Compound; Space group; Case; Method; Remark; Enthalpy of formation [eV/atom]; experimental value
Cd₄HgS₄Te; Imm2; -; DFT (PBEsol); -; -0.46; -
Cd₂Zn₂S₃Se; P3m1; -; PET-MAD-S 1.6 (machine-learned potential); -; -0.87; -
FeCoRuGe; P3m1; ordered, space group P3m1, 67% unlike pairs; N12; doubtful: it includes the strain energy of another functional's geometry; -0.25; -
MoRu; R3̄m; -; DFT (PBEsol); -; 0.13; -
LuZn₂; P6/mmm; -; r2SCAN+SOC; -; -0.41; -
SrPt2PbGe; P4/nmm; -; DFT (LDA); doubtful: it includes the strain energy of another functional's geometry; -0.67; -
C₅₀H₄₈N₆S₂; P1̄; -; rVV10; -; -0.04; -
AlIr₂Cu₂₁; P2/m; -; DFT (r2SCAN); -; -0.02; -
chrysene (C₁₈H₁₂); -; -; DFT (LDA); doubtful: it includes the strain energy of another functional's geometry; 0.00; formation enthalpy = 145 kJ/mol (298.15 K, combustion calorimetry)
Ta2TiSi2C5; P3m1; P3m1 order with 30% unlike pairs; PET-OMAD-S (machine-learned potential); -; -0.03; -
SrScNi₂Ga₂; P3̄m1; -; DFT (r2SCAN); -; -0.53; -
Hf₂MnPt₉; P4/mmm; -; SevenNet-l3i5 (machine-learned potential); -; -0.85; -
LaScP₂; R3̄m; -; MACE-MPA-0 (machine-learned potential); -; -1.49; -
Nb₂VW₃; P4/mmm; -; MACE-MPA-0 (machine-learned potential); -; -0.04; -
La2SbTe; Cmme; -; DFT (PBEsol); -; -1.47; -
RuRh₂In₃; P4/mmm; -; MACE-MPA-0 (machine-learned potential); -; -0.28; -
ScNiNSe; P4/mmm; -; RPA@PBEsol; doubtful: it includes the strain energy of another functional's geometry; -0.68; -
V₂Ni; I4/mcm; -; DFT (r2SCAN); -; -0.06; -
AuAgO₂; R3̄m; -; SevenNet-l3i5 (machine-learned potential); -; 0.01; -
Pb2STe; C2/m; -; DFT (r2SCAN); -; -0.57; -
pyrite-type SiO₂; -; -; DFT (r2SCAN); -; -2.52; SiO2 (amorphous): formation enthalpy = -903.49 kJ/mol (298.15 K)
PuAu₅; P6/mmm; -; DFT (r2SCAN); -; -0.36; -
Fe₂KSe₂; I4/mmm; -; revTPSS; -; -0.49; -
Mg3RuPd2Sn3; P-62m; -; SCAN; doubtful: it includes the strain energy of another functional's geometry; -0.51; -